Computed values

When RbGaF4 in I-4m2 is calculated with PBE, the directionally averaged hole effective mass (harmonic mean) is 4.711 m_0.

When PtGe (platinum germanide) in No. 216 is calculated with LDA, the V/N is 20.8 Å³/atom. Measurements on PtGe (Pnma) find a volume of 16.08 Å³/atom (diffraction).

We ran r2SCAN on CrN in I4/mmm (at 2.5 GPa) and found that its calculated band gap E_g is 0.00 eV.

We ran PBE on Li2BiNbO6 (lithium bismuth niobium oxide) in No. 148 (biaxially strained by -1% in the (0001) plane) and found that its lattice parameter along the a axis is 5.213 Å, its lattice parameter c is 14.59 Å, its ρ_calc is 5.974 g/cm3, its nearest-neighbor distance averaged over all atoms is 1.974 Å, its min. Bi–1NN distance is 2.131 Å and its longest Bi–X distance (X = first-shell neighbor) is 2.131 Å.

We ran PBE on WMo4As3P2 in Cm (-1% biaxial strain in the (010) plane) and found that its density of states within about 0.2 eV of the Fermi energy is 0.448 states/eV per atom, its strain energy per atom is 4.065 meV/atom and its average in-plane normal stress (+ tensile, − compressive) is -3.987 GPa.

We ran MACE-MPA-0 (machine-learned potential) on PbAl2HfO6 (lead aluminum hafnium oxide) in No. 155 and found that its V/N is 10.9 Å³/atom.

When ZnLu2O4 (zinc lutetium oxide) in No. 139 is calculated with PBEsol, the ρ_calc is 9.584 g/cm3, the nearest-neighbor distance averaged over all atoms is 1.996 Å, the lattice parameter along the a axis is 3.780 Å, the lattice parameter c is 11.62 Å and the mean distance between the zinc site and the 6 closest atoms is 1.982 Å.

We ran PET-OMat-S (machine-learned potential) on tetragonal WSi2 (ε = +2% along [001], all other strain components zero) (remark: without LO-TO splitting) and found that its highest Γ-point phonon frequency is 407 cm^-1. In the lab, WSi2 (I4/mmm) shows a highest zone-centre phonon of 450 cm⁻¹ (film, Raman scattering).

When sidorenkite (MnNa3CPO7) (uniaxial [010] strain of -1.6%) is calculated with PBEsol, the lattice parameter along the a axis is 5.157 Å, the length of lattice vector b is 6.630 Å, the lattice parameter c is 9.032 Å, the ρ_calc is 2.999 g/cm3, the nearest-neighbor distance averaged over all atoms is 1.694 Å and the min. Mn–1NN distance is 2.080 Å. Experimentally, MnNa3CPO7 (P21/m) has a = 8.99, b = 6.74, c = 5.16 Å (synchrotron powder XRD, on the paper's own axes). Experimentally, unstrained MnNa3CPO7 (sidorenkite, P21/m) has a density of 2.9 g/cm³.

We ran PET-MAD-S 1.6 (machine-learned potential) on HgZnPt2F12 (mercury zinc platinum fluoride) in No. 2 and found that its V/N is 13.1 Å³/atom.

When LuNbO4 (lutetium niobium oxide) in No. 115 is calculated with revPBE (remark: doubtful), the conduction-band effective mass is 0.59 m_0.

When ZnB4Sn in No. 47 is calculated with optB88-vdW, the V/N is 11.0 Å³/atom.

We ran r2SCAN on SiO2 in No. 180 (uniaxial [1-100] strain of +0.5%) and found that its average transverse strain is -0.163 %.

We ran PBE on intermetallic Co6CuSn4 in No. 166 and found that its lattice parameter along the a axis is 5.321 Å and its lattice parameter c is 20.11 Å.

We ran PET-OMAD-S (machine-learned potential) on SnGe (tin germanide) in No. 119 (uniaxial [110] strain of +3.6%) and found that its strain energy per atom is 6.248 meV/atom and its uniaxial stress σ (positive in tension) is 2.470 GPa.

We ran PBEsol on InAlSb2 (indium aluminum antimonide) in No. 156 and found that its stiffness matrix element C33 is 90.89 GPa, its stiffness matrix element C44 is 21.61 GPa, its Poisson's ratio (Voigt–Reuss–Hill average) is 0.282, its H_V (empirical estimate) is 3.712 GPa, its polycrystalline longitudinal sound velocity is 4.016 km s⁻¹ and its v_t (polycrystal) is 2.214 km s⁻¹.

We ran PBE on Ca3Zr3Sn2C2 (calcium zirconium tin carbide) in No. 115 (biaxially strained by -1% in the (100) plane) and found that its calculated band gap E_g is 0.00 eV.

We ran HSE06@PBE on PbSnF4 (lead tin fluoride) in No. 20 (biaxially strained by +2% in the (010) plane, cell otherwise fixed) and found that its calculated minimum direct energy gap is 4.221 eV. Measurements on unstrained PbSnF4 (fluorite, Fm-3m) find a band gap of 3.5 eV (quenched to room temperature).

When Mg2CdZnO4 (magnesium cadmium zinc oxide) in No. 6 (biaxially strained by +1.6% in the (001) plane, cell otherwise fixed) is calculated with MACE-MPA-0 (machine-learned potential), the strain energy per atom is 4.530 meV/atom and the average in-plane normal stress (+ tensile, − compressive) is 3.288 GPa.

We ran PBEsol on B6Sb in No. 166 and found that its enthalpy of formation is 0.03 eV/atom.

We ran HSE06@PBE on Ge3Sn3N8 in No. 174 (biaxially strained by +1.2% in the (0001) plane) and found that its calculated minimum direct energy gap is 1.562 eV.

We ran rVV10 on Hf4S2Se3Te3 in No. 156 and found that its calculated band gap E_g is 0.00 eV.

We ran r2SCAN on MoNb2N3 (molybdenum niobium nitride) in No. 189 and found that its density of states within about 0.4 eV of the Fermi energy is 0.337 states/eV per atom.

When CSnO4 in No. 5 is calculated with PBEsol, the calculated minimum direct energy gap is 1.925 eV.